zinc telluride, Cl<sub>Te</sub>, 1 of 16 replaced; GGA-PBE; unit-cell parameter a 6.191 Å; average bond length at the dopant site (4 nearest neighbors) 2.757 Å; volume change per atom 0.574 %
ordered CdSe<sub>0.5</sub>Te<sub>0.5</sub> (P3m1, trigonal), (11-20) surface plane, film 6.7 angstroms in thickness; GGA-PBEsol; electron affinity (EA) 3.9 eV
hcp Cd (P63/mmc), (0001) surface, 7.9 Å film; GGA-PBEsol; WF 4.0 eV; vs expt.: Cd (hexagonal close-packed, P63/mmc): work function = 4.07 eV (photoelectric)
PbRu<sub>3</sub>O<sub>8</sub> (lead ruthenium oxide) (Cmmm, orthorhombic); optB86b-vdW; electronic DOS in a window of about ±0.4 eV centered on the Fermi energy 0.625 states/eV per atom
MgZn5O6 (Cm), Fe substituting for Zn (site 3 of 5), 20% Fe; PBE0; calculated energy separation between the highest filled and lowest empty states 1.226 eV; total magnetization of the cell 4 μ_B; largest atomic spin magnetic moment 3.293 μ_B
β-lithium arsenate; GGA-PBEsol; mass per unit volume 3.158 g/cm³; mean nearest-neighbour distance 1.803 Å; unit-cell parameter a 6.277 Å; b-axis length 5.393 Å; c 4.963 Å; average distance from As to its 4 nearest neighbors 1.716 Å; vs expt.: density = 3.07 g/cm³ (orthorhombic, 288 K), a = 6.276 Å (powder X-ray diffraction, on the paper's own axes)
Cu2SnS3 (Cc), (010) surface, 5.7 Å film; r2SCAN+rVV10 (remark: doubtful: it includes the strain energy of another functional's geometry); surface energy per unit area 0.6 J/m2
WCTe (Cmc2<sub>1</sub>, orthorhombic), two-dimensional (2D) nanosheet, 3-layer-thick film; GGA-PBEsol; WF 4.2 eV
AlGa3O6 (Pm); GGA-PBEsol; mean high-frequency relative permittivity 4.071; polarization-averaged long-wavelength refractive index 2.018
ordered BiSbTe<sub>2.5</sub>Se<sub>0.5</sub> (P1, triclinic); PBEsol0; calculated widest band gap in the vicinity of the Fermi level 1.399 eV; calculated energy separation between the highest filled and lowest empty states 1.399 eV
AuAlGa (F-43m), (110) surface, 8.5 Å film; WC (remark: doubtful: it includes the strain energy of another functional's geometry); surface energy per unit area 1.1 J/m2
intermetallic CrCoCu (Imm2, orthorhombic), (100) surface plane, film 6.2 angstroms in thickness; GGA-PBEsol (remark: doubtful); electronic DOS in a window of about ±0.2 eV centered on the Fermi energy 1.149 states/eV per atom
HfMoN<sub>2</sub> (hafnium molybdenum nitride) (P-6m2, hexagonal), (11-20) surface plane, film 7.3 angstroms in thickness; r²SCAN; WF 3.1 eV
intermetallic CuAl<sub>3</sub> (C2/m, monoclinic), (010) surface plane, film 5.6 angstroms in thickness; EAM (force field); surface energy per unit area 1.3 J/m2
Al<sub>4</sub>GeO<sub>8</sub> (C2/m, monoclinic), (001) surface plane, film 22.8 angstroms in thickness; GGA-PBE; surface energy per unit area 1.4 J/m2
tetragonal SrHfO3 (I4/mcm), (100) surface, 11.4 Å film; GGA-PBE; electron affinity (EA) 2.1 eV